| crystal | space group | system | theory | remark | result | measured |
|---|---|---|---|---|---|---|
| FeNi5 | P-62m | - | DFT (PBEsol) | - | min. optical phonon freq. at Γ (imag. as negative) 158.7 cm⁻¹ | - |
| RbGaSbH | P3m1 | - | SevenNet-0+D3(BJ) (machine-learned potential) | - | ΔEf -0.4 eV/atom | - |
| orthorhombic Pt5 Tl1 | Cmmm, orthorhombic | - | BLYP | - | DOS within ~0.2 eV of EF 1.147 states/eV per atom | - |
| orthorhombic N3 W1 Zr2 | Immm, orthorhombic | - | AM05 | - | calculated band gap Eg 0.0 eV | - |
| orthorhombic Ga5 Zr3 | Pmmm, orthorhombic | - | HSE12 | - | mean atomic volume 18 Å³/atom | - |
| tetragonal P1 Pt5 Ti1 | P4/mmm, tetragonal | - | DFT (r2SCAN) | - | electron-phonon resistivity at 300 K 64 micro-ohm cm | - |
| cubic Ag1 Mg2 Ni1 | Fm-3m, cubic | - | DFT (r2SCAN) | - | density 5.635 g/cc; mean distance to the closest neighbouring atom 2.741 Å; cell length a 6.330 Å; mean Ni-site bond distance (CN = 8) 2.741 Å | - |
| orthorhombic Al1 In3 P4 | Pmm2, orthorhombic | fixed In3AlAs4 cell | evGW@r2SCAN | - | calculated direct gap Eg,dir 1.173 eV | Al1 In3 P4 (alloy, P63mc): band gap = 2.05 eV (nanostructure, 300 K, cathodoluminescence) |
| orthorhombic As1 Hf1 P2 Ta2 | Amm2, orthorhombic | fixed Ta2NbAsP2 cell | optB88-vdW | - | DOS within ~0.2 eV of EF 0.667 states/eV per atom | - |
| cubic Cd1 Mg3 Te4 | P-43m, cubic | - | PET-MAD-S 1.6 (machine-learned potential) | - | mean atomic volume 34 Å³/atom | - |
| tetragonal Ag1 Sc1 Y2 | P4mm, tetragonal | fixed Y2ScZn cell | DFT (r2SCAN) | - | DOS within ~0.2 eV of EF 1.463 states/eV per atom; average vF 2.309 10⁵ m/s; orientationally averaged unscreened plasma frequency 3.261 eV; intraband plasma frequency ωp (E ∥ ab) 3.681 eV; c-axis Drude plasma frequency 2.192 eV; orientation-averaged ρλ product 13.64 10⁻¹⁶ Ω m² | - |
| rhombohedral In1 O6 Sc1 Zn3 | R3m, rhombohedral | external pressure of 4 GPa | DFT (r2SCAN) | without LO-TO splitting | highest phonon wavenumber at q = 0 (without LO–TO splitting) 701 cm⁻¹ | - |